First-principles data

tetragonal YIrC₄N₄ in I4/m, face: (0 0 1)
functional: r2SCAN+rVV10
share of the equilibrium shape on {001}: 53 %

KSbTe3O12·H2O in P1
functional: DFT-r2SCAN
magnetic moment: 0.00 μB per atom

rhombohedral SnMnTe₂ in R3̄m
functional: r2SCAN+rVV10
energy above competing phases: 54 meV/atom
states at Fermi level: 0.04 per eV per atom

tetragonal VLaO₄ in I4₁/amd, neutral Vac_V center
functional: DFT-r2SCAN
change of the net moment by a vacancy: 1 μB

tetragonal CaLi₄O in I4/mmm, (001)-oriented surface
functional: DFT-r2SCAN
remark: on the CaO side of (001), N next to Ca, H to O
energy of NH3's fragments side by side in r2SCAN: -0.17 eV

tetragonal ZrCaP₂ in I4₁/amd
functional: DFT-r2SCAN
volume: 21.0 Å³ per atom

orthorhombic AlIn₂Cs₂ in Immm
functional: r2SCAN+rVV10
bulk modulus: 21 GPa

tetragonal Li₄RbAsI₂ in P4/mmm
functional: r2SCAN+rVV10
formation energy: -1.16 eV per atom

rhombohedral Ga₄Nb₉C₈ in R3̄m
functional: DFT-r2SCAN
density: 7.34 g/cm³
energy above competing phases: 19 meV/atom

tetragonal ZnCs₃Cl₅ in I4/mcm
functional: DFT-r2SCAN
magnetic moment: 0.00 μB per atom

orthorhombic ReZnBiO₆ in P2₁2₁2
functional: DFT-HSE06
theoretical least direct gap: 3.23 eV

orthorhombic ZrO₂ in Pbcn
functional: DFT-r2SCAN
volume: 12.4 Å³ per atom
lab value: ZrO2 (P21/c): volume 11.88 Å³/atom (diffraction)

hexagonal ordered W₀.₇₅Mo₀.₂₅S₂ in P6̄m2
functional: r2SCAN+D4
bulk modulus: 57 GPa

hexagonal Hf₂HgLuN₂ in P6₃/mmc, (0001)-oriented surface
functional: DFT-r2SCAN
surface energy: 1.89 J/m²

monoclinic HfInSc₁₅Si₁₅O₅₆ in C2
functional: DFT-r2SCAN
volume: 9.3 Å³ per atom

triclinic Bi₃Ge₅O₁₈BTe in P1
functional: r2SCANh
theoretical band gap: 4.78 eV